DFT results

- CsRbWMo2Tc3Sb3Se3 in No. 11: r²SCAN+rVV10 bulk modulus 33 GPa
- Sc2W2C3N in R-3m: DFT (r2SCAN) bulk modulus 286 GPa
- NiZn3 in No. 194: DFT (r2SCAN) bulk modulus 134 GPa
- Sc7As3Se in No. 129: DFT (r2SCAN) bulk modulus 88 GPa
- KLaCo3Ge3 in P4/nmm: r²SCAN+rVV10 bulk modulus 46 GPa
- InOCl in Pmmn: r²SCAN+rVV10 bulk modulus 38 GPa
- Sm5ZrN6 in P63/mmc: DFT (r2SCAN) bulk modulus 171 GPa
- calcium-ferrite-type CaCr2O4: r²SCAN+U bulk modulus 194 GPa; vs experiment: bulk modulus = 183 GPa (295 K, synchrotron X-ray diffraction to 16.2 GPa)
- Fe3Pt2Ga in No. 71: DFT (r2SCAN) bulk modulus 182 GPa
- BaAg2SiSe4 in No. 23: r²SCAN+rVV10 bulk modulus 43 GPa
- RaPdSi in P213: DFT (r2SCAN) bulk modulus 64 GPa
- LiFeSiO4 in R3: r²SCAN+U bulk modulus 88 GPa
- LiUO3 in R3c: DFT (r2SCAN) bulk modulus 93 GPa
- Hf6Nb2C7 in Fm-3m: DFT (r2SCAN) bulk modulus 242 GPa
- Ruddlesden–Popper Ba3Zr2O7: DFT (r2SCAN) bulk modulus 130 GPa
- ErCl2 in No. 194: r²SCAN+D4 bulk modulus 25 GPa
- Li2In in No. 63: DFT (r2SCAN) bulk modulus 31 GPa
- Nb2N3 in No. 206: DFT (r2SCAN) bulk modulus 263 GPa; vs experiment: Nb2N3 (Pnma): bulk modulus = 300 GPa (compression in a diamond anvil cell)
- MnPd6Bi in No. 166: DFT (r2SCAN) bulk modulus 151 GPa
- Ba4Ni4CrO3(PO4)(P2O7)3 in No. 1: r²SCAN+U bulk modulus 61 GPa
- Rb5Ti12N18 in No. 10: DFT (r2SCAN) bulk modulus 142 GPa
- Ta5Ni21Pt5Te10 in No. 82: DFT (r2SCAN) bulk modulus 61 GPa
- SrCa2Al6C6 in No. 62: DFT (r2SCAN) bulk modulus 132 GPa
- PbFCl-type ZrOS: r²SCAN+rVV10 bulk modulus 184 GPa